DFT results

Compound, Symmetry, System, experiment, Functional, Remark, Result
Cd2SeTe, R-3m, -2.4% biaxial strain in the (0001) plane, -, GGA-PBEsol, -, "density of states within about 0.2 eV of the Fermi level 0.278 states/eV per atom; mean Fermi velocity 5.714 10⁵ m/s; energy relative to the unstrained cell 8.588 meV/atom; mean in-plane stress, positive in tension -2.304 GPa"
K3NaCuCl6, R-3m, -, -, GGA-PBEsol, -, magnetic moment 0.09 μB/atom
ordered Ta0.5Nb0.5C, "R-3m, No. 166", "ε_[1-100] = -2.25%, uniaxial", -, GGA-PBEsol, -, "density of states within about 0.2 eV of the Fermi level 0.331 states/eV per atom; mean Fermi velocity 7.586 10⁵ m/s; energy relative to the unstrained cell 9.058 meV/atom; uniaxial stress, positive in tension -11.70 GPa"
LiFeMo2O8, P-1, -, -, PBE+U, -, formation energy -2.06 eV/atom
La2FeAlO6, R-3, +1.6% biaxial strain in the (0001) plane, -, GGA-PBEsol, "doubtful: the cells may be in different spin or electronic states, so their differences needn't come from the stated change", lattice constant c 13.00 Å; density 6.805 g/cm³; mean distance to the nearest neighbour 2.016 Å; shortest distance from Al to its first shell of neighbours 1.899 Å; longest distance from Al to its first shell of neighbours 1.899 Å; strain normal to the (0001) plane 0.042 %
matlockite-type BaFCl, -, -, volume = 23.25 Å³/atom (diffraction), AM05, -, volume 23.5 Å³/atom
Nb2W2Mo, C2/m, -, -, rSCAN, -, density of states within about 0.2 eV of the Fermi level 0.486 states/eV per atom
ordered TlGaSe1.5Te0.5, "P3m1, No. 156", -, -, PBE+D3(BJ), -, volume 28.8 Å³/atom
PdPt2Co3O6, "C2/m, No. 12", +1.2% (001) biaxial strain, -, PET-OMat-S (machine-learned potential), -, "energy relative to the unstrained cell 3.153 meV/atom; mean in-plane stress, positive in tension 3.907 GPa"
AgLaNb2O7, "I-4m2, No. 119", pressurized to 5 GPa, -, B3LYP, -, computed band gap 2.33 eV
ordered Ge1.5Si1.5C, "Pmm2, No. 25", "(001) in-plane biaxial strain of +3.6%, no out-of-plane cell relaxation", -, GFN1-xTB (tight binding), -, computed band gap 0.00 eV
ordered Cd0.5Zn0.5Sn2O5, "Amm2, No. 38", -, -, HSE06@PBE, -, computed smallest direct gap 2.575 eV
GeSnO4, Cmmm, -, -, r²SCAN, -, computed band gap 1.73 eV
Bi2OSI2, "P-4m2, No. 115", -, -, rev-vdW-DF2, -, computed smallest direct gap 1.538 eV
CdCoO2, P-4m2, +1% uniaxial strain along [110], -, GGA-PBEsol, -, mean transverse strain -0.468 %
Bi2ScAlO6, "P4/mmm, No. 123", -, -, GGA-PBEsol, -, hole mass (harmonic mean over directions) 1.563 m_e
TiBr2 (titanium dibromide), -, "two-dimensional (2D) nanosheet, uniaxial strain ε_xx = -1.2%, x ∥ shortest lattice vector", -, LDA, -, hole mass (harmonic mean over directions) 1.717 m_e
MgGeO3 (magnesium metagermanate), "R32, No. 155", -, "MgGeO3 (R-3): highest zone-centre phonon = 719 cm⁻¹ (powder, 293 K, Raman spectroscopy)", MACE-MPA-0+D3(BJ) (machine-learned potential), without LO-TO splitting, highest zone-center phonon 685 cm-1
Ca2ZnP2, "I4/mmm, No. 139", -, -, PET-OMAD-S (machine-learned potential), -, elastic constant C44 3.94 GPa; Poisson's ratio (Hill average) 0.329
InGa5P5Sb, "P3m1, No. 156", -, -, GFN1-xTB (tight binding), -, elastic constant C44 26.03 GPa; Poisson's ratio (Hill average) 0.299; Vickers hardness (empirical estimate) 4.842 GPa; longitudinal speed of sound in a polycrystal 5.090 km/s; transverse speed of sound in a polycrystal 2.728 km/s; elastic Debye temperature 315.5 K
PbHgSSe, "Pmm2, No. 25", pressurized to 4.5 GPa, -, GGA-PBEsol, -, lattice constant a 4.054 Å; lattice constant b 5.577 Å; lattice constant c 4.054 Å; density 9.398 g/cm³; mean distance to the nearest neighbour 2.789 Å; shortest distance from Pb to its first shell of neighbours 2.789 Å
rock-salt cesium fluoride, -, -, band gap = 9.9 eV (rocksalt), PBE0@PBE, -, computed band gap 8.28 eV
spinel CdAl2O4, Fd-3m, -, "formation enthalpy = -1917 kJ/mol (298 K, Kubaschewski's thermochemical tables)", TPSS, doubtful: it includes the strain energy of another functional's geometry, formation energy -2.52 eV/atom
RuRhAl2, "Fm-3m, No. 225", fixed RuCoAl2 cell, -, GGA-PBE, -, density of states within about 0.2 eV of the Fermi level 0.265 states/eV per atom; mean Fermi velocity 8.493 10⁵ m/s
2H-copper indium oxide, "P63/mmc, No. 194", -, -, GGA-PBE, -, density 6.138 g/cm³; mean distance to the nearest neighbour 1.938 Å; lattice constant a 3.360 Å; lattice constant c 11.64 Å; mean distance from the In site to its 6 nearest neighbours 2.213 Å
ordered W0.75Mo0.25Se2, "Imm2, No. 44", "(001) in-plane biaxial strain of +1%, no out-of-plane cell relaxation", -, CHGNet 0.3.0+D3(BJ) (machine-learned potential), -, "energy relative to the unstrained cell 1.530 meV/atom; mean in-plane stress, positive in tension 1.183 GPa"
Al6NAs5, "P3m1, No. 156", -, -, LDA, without LO-TO splitting, highest zone-center phonon 692 cm-1
ordered Hf0.5Ti0.5, "Cm, No. 8", -, -, PET-MAD-S 1.6 (machine-learned potential), -, formation energy 0.05 eV/atom
TaWMoP3, Amm2, +2.4% uniaxial strain along [100], -, PET-MAD-S 1.6 (machine-learned potential), -, "energy relative to the unstrained cell 9.274 meV/atom; uniaxial stress, positive in tension 8.590 GPa"
Bi2Te2Se, -, "two-dimensional (2D) nanosheet, fixed Bi2Te2S cell", -, GGA-PBE, -, computed smallest direct gap 1.262 eV
alpha-CsPbI3, Pm-3m, -, -, SCAN, -, hole mass (harmonic mean over directions) 0.142 m_e
Sn3S2Se4, "P-3m1, No. 164", -, -, SCAN, -, computed smallest direct gap 1.204 eV